First-principles data

GGA-PBEsol gives indium sesquioxide [Fdd2] a volume of 12.3 Å³/atom. When In2O3 (R-3c) is measured, the volume is 12.61 Å³/atom (diffraction).
PET-MAD-S 1.6 (machine-learned potential) predicts that orthorhombic nickel monogermanide [Pnma] (+1.6% uniaxial strain along [100]) has a volume of 13.3 Å³/atom. In the lab, unstrained NiGe (Pnma) shows a volume of 13.40 Å³/atom (diffraction).